DFT results

At the HSE06+D3(BJ) level, S6SnTaTi (P3m1) (uniaxial strain ε = -1% along [11-20]) shows a DOS within ~0.2 eV of EF of 0.222 states/eV per atom, an energy relative to the unstrained structure of 0.891 meV per atom and a uniaxial normal stress (compression negative) of -1.591 GPa.
At the DFT-r2SCAN level, HgS4Sn2Zn (R3m) shows a formation energy of -0.36 eV per atom.
According to DFT-r2SCAN, ordered Ta1.5Nb1.5W (Imm2) (pressurized to 8 GPa) has a V/N of 16.8 A^3/atom.
At the DFT-PBEsol level, AuGa2PSe2 (I-4m2) (remark: without LO-TO splitting) shows a highest-frequency Γ mode without LO–TO splitting of 344 cm^-1.
According to DFT-PBEsol, BCo6GeSi (P-6) (magnetic ordering: ferromagnetic) has a V/N of 10.1 A^3/atom.
At the DFT-r2SCAN level, BaBiFSe2 (P4/nmm) (uniaxial strain ε = +1.5% along [110]) (remark: doubtful: two programs disagree under PBEsol) shows a directionally averaged hole effective mass (harmonic mean) of 0.371 m0.
At the rMGGAC level, CrGaRh (P3m1) (remark: doubtful) shows a DOS within ~0.2 eV of EF of 0.446 states/eV per atom, a spin polarization ratio near the Fermi energy of 55.17 % and a maximum local spin moment of 3.494 μB.
At the DFT-HSE06 level, Co2Ag3Al3 (P4/mmm) (remark: doubtful) shows a formation energy of -0.11 eV per atom.
At the HSE06+D3 level, C4H4N8 (P2_1/c) (pressurized to 1.5 GPa) shows a cell parameter a of 7.284 Å, a unit-cell edge length b of 5.163 Å, a cell parameter along the c axis of 9.121 Å, a mass density of 1.773 g/cc, a ⟨dNN⟩ of 1.181 Å and a minimum distance from H to its nearest neighbors of 1.073 Å. In experiments on C4H4N8 (P21/c), a = 7.488, b = 5.266 Å (single crystal, 93 K, single-crystal X-ray diffraction, on the paper's own axes).
According to DFT-HSE06, AuIn2IrLi4 (P-6m2) has a V/N of 18.0 A^3/atom.
According to MACE-MPA-0 (machine-learned potential), Cs4HfO4 (C2/m) (remark: without LO-TO splitting) has a highest-frequency Γ mode without LO–TO splitting of 644 cm^-1.
According to GFN1-xTB (tight binding), MgPb3Se2Te2 (R3m) (-3% biaxial strain parallel to (10-10)) has an energy relative to the unstrained structure of 13.11 meV per atom and an average of the two in-plane principal stresses (tension taken as positive) of -2.603 GPa.